Calculated properties

formula & space group & case & theory & remark & atomic volume [Å^3/atom] & measured \\
\hline
2H-AgAlO$_{2}$ & - & - & PBEsol & - & 11 & volume = 11.09 Å³/atom (diffraction) \\
MgGeSbAs & P-4 & 2 + 2 superlattice & PBEsol & - & 28 & - \\
Hf$_{2}$WAl$_{2}$Ga & No. 12 & - & PBEsol & - & 17 & - \\
Sn$_{3}$Se & No. 25 & - & rMS-RPBEl & - & 28 & - \\
RbZnP & P63/mmc & - & PET-MAD-S 1.6+D3(BJ) (machine-learned potential) & - & 25 & - \\
SrY$_{2}$H$_{8}$ & No. 123 & - & r2SCAN & - & 15 & - \\
fluorite-type SrF$_{2}$ & - & - & PET-MAD-S 1.6 (machine-learned potential) & - & 16 & volume = 15.54 Å³/atom (diffraction) \\
Mg$_{2}$Ag$_{2}$AsP & No. 99 & (1,1) superlattice & PBEsol & - & 18 & - \\
MoAu$_{3}$ & No. 139 & - & r2SCAN & doubtful & 18 & - \\
Mg4ZnHgAs4 & P3m1 & 1 + 1 superlattice & WC & - & 21 & - \\
wolframite-type InVO$_{4}$ & - & - & BEEF-vdW & - & 12 & InVO4 (Cmcm): volume = 13.53 Å³/atom (diffraction) \\
SrPbH2O2ClBr & P3m1 & 1 + 1 superlattice & MACE-MPA-0 (machine-learned potential) & - & 20 & - \\
NbMoB4 & P6/mmm & 2 + 2 superlattice & PBEsol & - & 9 & - \\
RbScSeS & No. 7 & (2,2) superlattice & PET-OMAD-S (machine-learned potential) & - & 25 & - \\
Pb$_{2}$Si$_{5}$Ge$_{5}$ & No. 2 & (2,2) superlattice & PBEsol & - & 24 & - \\
Zr2Ge & I4/mcm & - & PBEsol & - & 19 & - \\
Cu$_{3}$FeS$_{4}$ & No. 215 & - & LDA & - & 17 & - \\
Mn$_{2}$FeNi & No. 65 & - & MEAM (force field) & - & 12 & - \\
Rh$_{4}$Ni & No. 139 & - & r2SCAN & - & 13 & - \\
LiBC & P63/mmc & - & r2SCAN & - & 8 & - \\
TaVIr$_{2}$ & No. 123 & (1,1) superlattice & PBEsol & - & 15 & - \\
TaTiIr$_{10}$ & No. 47 & (1,1) superlattice & SevenNet-0 (machine-learned potential) & - & 15 & - \\
BaMgPb & Pnma & - & PBEsol & - & 32 & - \\
Sr$_{2}$AgMg & No. 11 & - & HSE06 & - & 36 & - \\
TaSbRh$_{6}$ & No. 123 & (1,1) superlattice & HSE06 & - & 15 & - \\
Zr$_{2}$PtCo$_{3}$Si$_{2}$Ge$_{2}$ & No. 25 & (1,1) superlattice & HISS & - & 14 & - \\
CaPd$_{2}$GeSi & No. 107 & - & PBEsol & - & 18 & - \\
cubic antiperovskite Ca$_{3}$SiO & - & - & PBEsol & - & 20 & Ca3SiO (Pnma): volume = 20.98 Å³/atom (diffraction) \\
SnSiO4 & Cmmm & - & r2SCAN & - & 10 & - \\
CoNi$_{2}$InSb & No. 187 & - & PBEsol & - & 15 & - \\
LaGdTa$_{2}$O$_{8}$ & No. 2 & (2,2) superlattice & PBEsol & - & 13 & - \\
MgTaPtAu & No. 99 & (1,1) superlattice & MACE-MPA-0 (machine-learned potential) & - & 17 & - \\